First-principles data

α-lithium metaaluminate (11-20) in R-3m, 4.2 Å film by revPBE → electron affinity (EA) 2.6 eV
Ti2Cl3Br3 in Cm, sheet, 1 layer by PBE+D3(BJ) (remark: doubtful) → electron affinity (EA) 5.1 eV
magnesia (001), 4.2 Å film by DFT-PBEsol → electron affinity (EA) 1.9 eV; vs experiment: MgO (Fm-3m): electron affinity = 1 eV
GaIn2NAs2 (100) in Imm2, 7.7 Å film by DFT-PBEsol → electron affinity (EA) 4.2 eV
gallium(III) nitride (10-10), 11.2 Å film by PBE+D3 → electron affinity (EA) 4.0 eV; vs experiment: electron affinity = 4.06 eV ((10-10) face, scanning tunnelling spectroscopy in vacuum)
Mo6Li2P3Cl3 in Pm, freestanding sheet, 1 layer by HSE06@PBE (remark: doubtful) → electron affinity (EA) 3.8 eV
MoTe4Br in P-1, sheet, 2 layers by vdW-DF-cx → electron affinity (EA) 4.1 eV
AlInCaO4 (11-20) in R3m, 8.5 Å film by DFT-PBEsol → electron affinity (EA) 3.0 eV
MoSeTe in P-3m1, freestanding sheet, 3 layers by HSE06@PBE (remark: doubtful) → electron affinity (EA) 4.1 eV
Ca4PAsI2 (010) in C2/m, 6.5 Å film by HSE06@PBE → electron affinity (EA) 2.5 eV
BiSbSe3 in R3m, sheet, 1 layer by r2SCAN+D3(BJ) (remark: doubtful) → electron affinity (EA) 4.9 eV
ordered Ge0.5Si0.5O2 (001) in P21, 14.3 Å film by DFT-PBE → electron affinity (EA) 5.5 eV
AlBaSiH (11-20) in P3m1, 8.6 Å film by DFT-PBE → electron affinity (EA) 3.3 eV
ordered InSe0.5S0.5 in P3m1, freestanding sheet, 1 layer by PBE+D3(BJ) (remark: doubtful) → electron affinity (EA) 4.6 eV
boron nitride in Fmm2, freestanding sheet, 2 layers by r2SCAN+rVV10 → electron affinity (EA) 1.3 eV; vs experiment: BN (cubic, F-43m): electron affinity = -0.3 eV
ordered Al0.5Ga0.5Te, Pb_{Ga} in a sheet, 20% Pb by DFT (r2SCAN) (remark: doubtful) → electron affinity (EA) 4.1 eV
zinc-blende HgSe in F-43m, (110) surface, 19.9 Å film by DFT-PBE → electron affinity (EA) 5.2 eV
InLuAsCl, freestanding sheet by DFT-PBEsol (remark: doubtful) → electron affinity (EA) 3.3 eV
calcium chloride, film with its surfaces parallel to the (111) planes, about 8 Å thick, with F for the outermost Cl by DFT-PBEsol → electron affinity (EA) 1.5 eV
ordered Sn0.5Ge0.5O2 (010) in Cmmm, 6.6 Å film by PW91 → electron affinity (EA) 6.4 eV
Sn2GeSSe5 in Cm, freestanding sheet, 3 layers by PBEsol+D3(BJ) (remark: doubtful) → electron affinity (EA) 5.4 eV
ordered Mg0.5Zn0.5O (11-20) in P3m1, 6.5 Å film by DFT (r2SCAN) → electron affinity (EA) 3.2 eV
Sn3SeTe2 in P-3m1, (10-10) surface, 15.1 Å film by hybrid DFT (HSE06) → electron affinity (EA) 4.1 eV
beta-silicon nitride (0001), 7.3 Å film by HSE06@PBE → electron affinity (EA) 3.3 eV; vs experiment: Si3N4 (amorphous): electron affinity = 2.1 eV
ordered SnS0.5Se0.5 in P21/m, freestanding sheet, 2 layers by vdW-DF-cx → electron affinity (EA) 3.7 eV
ordered In0.5Ga0.5As (11-20) in R3m, 4.2 Å film by DFT-PBE → electron affinity (EA) 3.7 eV
TiSiC2 in P3m1, (11-20) surface, 9.7 Å film by HSE03 → electron affinity (EA) 3.0 eV
H4SnN2F2 in C2/m, freestanding sheet, 1 layer by r2SCAN+D3(BJ) → electron affinity (EA) 1.9 eV
caesium hexafluorobromate (11-20) in R-3, 8.0 Å film by DFT-PBEsol → electron affinity (EA) 4.4 eV
ordered Mg0.5Cd0.5Se (110) in I-42d, 8.5 Å film by DFT-PBEsol → electron affinity (EA) 4.0 eV
rocksalt calcium telluride (110) in Fm-3m, 11.1 Å film by revPBE → electron affinity (EA) 2.7 eV; vs experiment: CaTe (Fm-3m): electron affinity = 3.53 eV (temperature dependence of conductivity and thermionic emission)
SnSSe in C2/m, freestanding sheet, 3 layers by r2SCAN+D3(BJ) → electron affinity (EA) 5.3 eV